Computed values

When Ni4GeSi in Pmn21 is calculated with LAK (remark: doubtful: it includes the strain energy of another functional's geometry), the formation energy is -0.27 eV per atom.
When In4TeSe2S in P3m1 is calculated with PET-MAD-S 1.6+D3(BJ) (machine-learned potential) (remark: without LO-TO splitting), the highest phonon wavenumber at q = 0 (without LO–TO splitting) is 259 1/cm.
We ran PBE on Cd3B2Pb3C2 in P-6m2 (on the lattice of Cd3B2Ge3C2) and found that its electronic density of states near the Fermi level (within about 0.2 eV) is 0.297 states/eV per atom.
When Ta4Nb2N3 in C2/m, #12 is calculated with r2SCAN, the theoretical bandgap energy is 0.00 eV.
When Na2Au2PbGe in Cm, #8 is calculated with PBE, the length of lattice vector a is 10.87 angstrom, the lattice parameter b is 4.629 angstrom, the cell length c is 7.606 angstrom, the mass density is 8.402 g/cc, the average nearest-neighbor distance ⟨dNN⟩ is 2.812 angstrom and the β (conventional cell) is 132.0 deg.
We ran PBE on B4PAs2Sb in Pmm2, #25 and found that its polycrystalline longitudinal sound velocity is 7.547 km s⁻¹, its isotropic aggregate VS is 4.864 km s⁻¹ and its elastic Debye temperature θD is 654.2 K.
When TlInAsBr in Fmmm, #69 (on the lattice of TlInAsI) is calculated with PBE, the average nearest-neighbor distance ⟨dNN⟩ is 2.947 angstrom and the average distance from the Br site to its 2 nearest neighbors is 2.870 angstrom.
We ran mBJ on NaLiNb2O6 in R3 (+1.2% biaxial strain in the (0001) plane) and found that its direction-averaged hole mass mh (harmonic mean) is 3.617 m_e.
When Hf3ZrO8 in P1, #1 (-1.5% biaxial strain in the (001) plane) is calculated with PBE, the cell volume per atom is 11.1 A^3/atom.
When Si3C in P-4m2 is calculated with r2SCAN, the length of lattice vector a is 3.427 angstrom, the cell length c is 5.001 angstrom, the mass density is 2.722 g/cc, the average nearest-neighbor distance ⟨dNN⟩ is 2.061 angstrom, the d_min(Si–first shell) is 1.992 angstrom and the maximum distance from Si to its first-shell neighbors is 2.267 angstrom.
We ran PET-OMAD-S (machine-learned potential) on L12 AuCu3 (remark: without LO-TO splitting) and found that its highest phonon wavenumber at q = 0 (without LO–TO splitting) is 218 1/cm.
We ran PBE on Co3NiTe4 in P2/m, #10 and found that its theoretical bandgap energy is 0.00 eV.
In the lab, InTe (I4/mcm) shows a Debye temperature of 169 K (single crystal, calorimetric, T^3 term of the specific heat). We ran PBEsol on InTe in I4/mcm, #140 and found that its single-crystal elastic constant C44 is 18.53 GPa, its isotropic Poisson ratio (VRH) is 0.235, its polycrystalline longitudinal sound velocity is 2.716 km s⁻¹, its isotropic aggregate VS is 1.598 km s⁻¹ and its elastic Debye temperature θD is 168.7 K.
When HgPbSe2 in P3m1 is calculated with PBE (remark: without LO-TO splitting), the highest phonon wavenumber at q = 0 (without LO–TO splitting) is 157 1/cm.
When Sn2HfTiO6 in I4mm, #107 is calculated with MS2 (remark: doubtful: it includes the strain energy of another functional's geometry), the formation energy is -2.52 eV per atom.
When La2ScInO6 in P21/c, #14 (+1.12% shear strain between [010] and [001]) is calculated with PBE (remark: doubtful), the direction-averaged hole mass mh (harmonic mean) is 1.596 m_e.
We ran PBEsol on monoclinic ZrO2 in P21/c, #14 (remark: doubtful) and found that its direction-averaged hole mass mh (harmonic mean) is 2.764 m_e.
We ran GW (G0W0 from PBE) on ZnSiN2 in P3m1, #156 (+2.25% biaxial strain in the (0001) plane, other dimensions held) and found that its theoretical direct gap Eg,dir is 1.179 eV.
We ran LDA on SnReS4 in P2/m, #10 (at 6 GPa) (remark: doubtful: the average over energy may be far from the value at the Fermi level itself, and can even change the other way) and found that its electronic density of states near the Fermi level (within about 0.2 eV) is 0.582 states/eV per atom.
When HgZn3Te4 in Amm2, #38 (-2% uniaxial strain along [010]) is calculated with LDA, the direction-averaged hole mass mh (harmonic mean) is 0.137 m_e, the E_strain is 2.317 meV/atom and the axial stress under uniaxial loading (tensile positive) is -1.289 GPa.
We ran PBEsol on a 2D form of PtZrS4 and found that its EA is 4.89 eV.
We ran r2SCAN on RbAgCuBr4 in I-4m2, #119 and found that its length of lattice vector a is 7.237 angstrom, its cell length c is 9.334 angstrom, its mass density is 3.916 g/cc and its average nearest-neighbor distance ⟨dNN⟩ is 2.624 angstrom.
When MoTa2VO8 in Cm (+1% biaxial strain in the (001) plane) is calculated with PBE, the cell volume per atom is 13.3 A^3/atom.
We ran MACE-MPA-0+D3(BJ) (machine-learned potential) on MgGeN2 in R-3m, #166 (remark: without LO-TO splitting) and found that its highest phonon wavenumber at q = 0 (without LO–TO splitting) is 642 1/cm.